Calculated properties

| Compound | Symmetry | Functional | Volume per atom [Å3/atom] | expt. |
|---|---|---|---|---|
| pyrite-type PtAs2 | - | r2SCAN, at 300 K with vibrations | 18.2 | volume = 17.70 Å³/atom (diffraction) |
| yuanjiangite (AuSn) | - | SCAN | 22.3 | volume = 22.35 Å³/atom (diffraction) |
| CrC6O6 | #62 | r2SCAN+D4 | 14.6 | volume = 14.88 Å³/atom (11 K, diffraction) |
| ScAu2 | #139 | r²SCAN | 18.3 | - |